Volume, by material and method

clinopyroxene LiGe2VO6
- calculated, r2SCAN+U: 11.05 Å³/atom
- calculated, DFT-r2SCAN: 11.02 Å³/atom
- measured: 11.04 Å³/atom (diffraction)

Li6VCl8 (Fm-3m)
- calculated, DFT (LDA): 16.3 Å³/atom
- calculated, DFT-r2SCAN: 17.74 Å³/atom
- calculated, DFT-PBE: 18.36 Å³/atom
- measured: 18.18 Å³/atom (diffraction)

Cu2NiSn (Fm-3m)
- calculated, DFT-PBE: 14.05 Å³/atom
- calculated, PBE0: 13.7 Å³/atom
- calculated, DFT-r2SCAN: 13.53 Å³/atom
- measured: 13.26 Å³/atom (diffraction)

C4H5N2SCl (Cmcm)
- calculated, r2SCAN+rVV10: 12.6 Å³/atom
- measured: 13.02 Å³/atom (295 K, diffraction)

Ca3MgSi2O8 (P21/c)
- calculated, DFT-HSE06: 11.77 Å³/atom
- calculated, DFT-r2SCAN: 11.7 Å³/atom
- measured: 11.68 Å³/atom (diffraction)

K2CuP4O12 (Cc)
- calculated, r2SCAN+U: 13.67 Å³/atom
- calculated, DFT-r2SCAN: 13.69 Å³/atom
- measured: 13.70 Å³/atom (diffraction)

C6H14AgClN2O4 (P21/m)
- calculated, r2SCAN+rVV10: 8.6 Å³/atom
- measured: 9.09 Å³/atom (150 K, diffraction)

LaRu3B2 (P6/mmm)
- calculated, DFT-HSE06: 13.36 Å³/atom
- calculated, DFT (LDA): 13.02 Å³/atom
- calculated, DFT-PBEsol: 13.29 Å³/atom
- measured: 13.63 Å³/atom (diffraction)

B2H6 (P21/c)
- calculated, r2SCAN+D4: 8.99 Å³/atom
- calculated, r2SCAN+rVV10: 8.73 Å³/atom
- measured: 9.92 Å³/atom (diffraction)

C2H15MgNO11S (P-1)
- calculated, r2SCAN+rVV10: 8.17 Å³/atom
- measured: 8.62 Å³/atom (293 K, diffraction)

C6H14N4O8S2 (Cc)
- calculated, r2SCAN+rVV10: 8.46 Å³/atom
- measured: 8.63 Å³/atom (150 K, diffraction)

TlAgV2O6 (C2/c)
- calculated, DFT-PBE: 16.59 Å³/atom
- calculated, DFT-r2SCAN: 15.53 Å³/atom
- calculated, DFT-HSE06: 16.31 Å³/atom
- measured: 15.63 Å³/atom (diffraction)

Cr7C3 (Pnma)
- calculated, PBE0: 10.87 Å³/atom
- calculated, DFT-PBE: 9.38 Å³/atom
- calculated, DFT (LDA): 8.88 Å³/atom
- measured: 9.63 Å³/atom (diffraction)

CsPuP2S7 (P21/c)
- calculated, r2SCAN+rVV10: 25.97 Å³/atom
- measured: 26.00 Å³/atom (diffraction)

K2ZrF6 (Cmcm)
- calculated, DFT-r2SCAN: 14.37 Å³/atom
- measured: 14.46 Å³/atom (diffraction)

CaLa2B10O19 (C2)
- calculated, DFT-r2SCAN: 10.34 Å³/atom
- measured: 10.33 Å³/atom (diffraction)